We ran PBE on CuGaSiO4 [Cc] and found that its calculated band-gap energy is 0.74 eV.
When AlBNP [#187] is calculated with AM05 (remark: doubtful: the gap is so narrow that the bands may be crossed or inverted), the calculated band-gap energy is 0.10 eV.
When GaInPSb [#160] is calculated with PBEsol, the calculated band-gap energy is 0.00 eV.
When KAg2BN2 [I4/mmm] is calculated with RPBE, the calculated band-gap energy is 0.00 eV.
We ran PW91 on In<sub>3</sub>GaPSb<sub>2</sub>As [#25] and found that its calculated band-gap energy is 0.00 eV.
When LaFeO<sub>3</sub> (lanthanum iron oxide) [#62] (biaxially strained by +2.25% in the (010) plane, cell otherwise fixed) is calculated with PBEsol, the calculated band-gap energy is 0.00 eV.
When LaBiAl<sub>2</sub>O<sub>6</sub> (lanthanum bismuth aluminum oxide) [#125] is calculated with HSEsol, the calculated band-gap energy is 3.93 eV.
We ran HSE06 on Y2InN3 [P-3m1] (on the lattice of Sc2InN3) and found that its calculated band-gap energy is 2.13 eV.
We ran HSE06 on Ge5Se2Te3 [R-3m] (at 1 GPa) and found that its calculated band-gap energy is 0.40 eV.
When In<sub>5</sub>GaN<sub>6</sub> (indium gallium nitride) [#25] is calculated with r²SCAN+D3(BJ)+SOC, the calculated band-gap energy is 0.00 eV.
We ran AM05 on CdZnGe<sub>2</sub>O<sub>6</sub> [#146] (at the lattice parameters of CdZnSn<sub>2</sub>O<sub>6</sub>) and found that its calculated band-gap energy is 0.85 eV.
When Ge5S3Se7 [Cm] is calculated with rev-vdW-DF2, the calculated band-gap energy is 0.00 eV.
We ran rVV10 on NbMo2WS8 [P-6m2] and found that its calculated band-gap energy is 0.00 eV.
We ran PBE0 on CuAgAl2Se4 [I-4] (+2% biaxial strain in the (001) plane) and found that its calculated band-gap energy is 2.80 eV.
When V4ZrN5 [R-3m] is calculated with PBE, the calculated band-gap energy is 0.00 eV.
We ran LDA on ScTaCl8 [P2] (+2% biaxial strain in the (001) plane) and found that its calculated band-gap energy is 1.94 eV.
When Be<sub>4</sub>I<sub>5</sub>Br<sub>3</sub> [#1] (pressure: 1 GPa) is calculated with r²SCAN+rVV10, the calculated band-gap energy is 4.50 eV.
When Ge<sub>3</sub>C [#10] (biaxial ε<sub>∥</sub> = -1.2%, (001) plane) is calculated with r2SCAN, the calculated band-gap energy is 0.00 eV.
When BaCd<sub>2</sub>P<sub>2</sub> (barium cadmium phosphide) [#164] (biaxial ε<sub>∥</sub> = +1.6%, (0001) plane) is calculated with GW (G0W0 from PBE), the calculated band-gap energy is 1.00 eV. In the lab, unstrained BaCd2P2 (P-3m1) shows a band gap of 1.46 eV (powder, photoluminescence).
When AlTaO<sub>4</sub> (aluminum tantalum oxide) [#65] (pressure: 9 GPa) is calculated with HSE06, the calculated band-gap energy is 3.42 eV.
We ran PBE on MgCuNF [P3m1] and found that its calculated band-gap energy is 0.00 eV.
When InGa<sub>3</sub>Se<sub>2</sub>S<sub>2</sub> [#156] (pressure: 3 GPa) is calculated with LDA, the calculated band-gap energy is 0.90 eV.
We ran r2SCAN on β-Si3N4 [P63/m] and found that its calculated band-gap energy is 4.93 eV. Experimentally, Si3N4 (amorphous) has a band gap of 5.0 eV (approximate value).
When rock-salt LaAs [Fm-3m] is calculated with r2SCAN (remark: doubtful: so small a gap may close between the k-points), the calculated band-gap energy is 0.06 eV.